First-principles data

According to GGA-PBEsol, GaAlN<sub>2</sub> (space group No. 156) has an average volume per atom of 8.8 Å3/atom.

At the r²SCAN level, Co<sub>3</sub>NiGe<sub>3</sub>Si (space group No. 146) (-2.4% (10-10) biaxial strain) shows an average volume per atom of 11.4 Å3/atom.

According to HISS, orthorhombic Mo<sub>2</sub>C (+1% (100) biaxial strain) has an average volume per atom of 12.2 Å3/atom.

In experiments on C5H5Br2N (Pca21), the volume is 13.58 Å³/atom (297 K, diffraction). According to optB86b-vdW, C5H5Br2N (space group Pca21) has an average volume per atom of 12.9 Å3/atom.

At the MACE-MPA-0+D3(BJ) (machine-learned potential) level, Hg<sub>3</sub>CdS<sub>4</sub> (space group No. 215) (+1.5% (110) biaxial strain) shows an average volume per atom of 26.2 Å3/atom.

According to HSE03+SOC, Hf4Fe3Zn (space group P4/mmm) has an average volume per atom of 16.0 Å3/atom.

According to r²SCAN, HfOSe (space group P4/nmm) (-0.75% biaxial strain in the (110) plane) has an average volume per atom of 14.5 Å3/atom.

At the GGA-PBEsol level, GaZr<sub>4</sub>Si (space group No. 97) (P = 1.5 GPa) shows an average volume per atom of 19.0 Å3/atom.

At the r²SCAN level, ZrMnY<sub>2</sub>S<sub>6</sub> (space group No. 146) shows an average volume per atom of 23.0 Å3/atom.

According to HISS, BiSnAg<sub>2</sub>In (space group No. 12) has an average volume per atom of 25.3 Å3/atom.

According to r2SCAN+D3(BJ), W<sub>2</sub>N<sub>3</sub> (space group No. 194) (uniaxial strain ε = +2.4% along [0001]) has an average volume per atom of 11.4 Å3/atom.

At the PET-OMAD-S (machine-learned potential) level, In<sub>2</sub>Au<sub>2</sub>Te<sub>3</sub>S (space group No. 5) shows an average volume per atom of 29.6 Å3/atom.